Formula  Symmetry  Case  Theory  Remark  Atomic volume [Å3/atom]  experiment
trigonal ordered Na0.5Li2.5P  P3m1  -1% biaxial strain in the (0001) plane  PBEsol  -  15.6  -
Pu2C3-type lanthanum sesquicarbide  -  -1.5% uniaxial strain along [111]  PBE  doubtful: the cells may differ in a second way, such as a distortion that only some of them made, so their differences needn't come from the stated change  17.1  unstrained La2C3 (I-43d): volume 17.14 Å³/atom (diffraction)
hexagonal RuMoCN  P-6m2  -  MACE-MPA-0 (machine-learned potential)  -  10.0  -
monoclinic TiWNi2Si4  P2/m  at 4 GPa  PBE  -  13.1  -
rutile GeO2  P42/mnm  +0.5% biaxial strain in the (001) plane  rigid-ion Morse (force field)  -  9.5  unstrained GeO2 (P42/mnm): volume 9.26 Å³/atom (diffraction)
monoclinic SnGeSi2O8  P2/m  +2% uniaxial strain along [010]  PBE  -  9.6  -
monoclinic NiCu5  C2/m  -  LDA  -  10.8  -
monoclinic InGaAlP3  Cm  -  PBEsol  -  21.8  -
monoclinic PdCu5Sn2  Pm  +0.5% uniaxial strain along [100]  SevenNet-0 (machine-learned potential)  -  14.8  -
Pt3Al7  Im-3m  -1% biaxial strain in the (110) plane  PET-MAD-S 1.6 (machine-learned potential)  -  16.8  -
B20 cobalt monosilicide  -  -  MS2  -  10.5  -
alpha-cristobalite silica  P41212  -  MACE-MPA-0+D3(BJ) (machine-learned potential)  -  14.0  volume 14.11 Å³/atom (10 K, diffraction)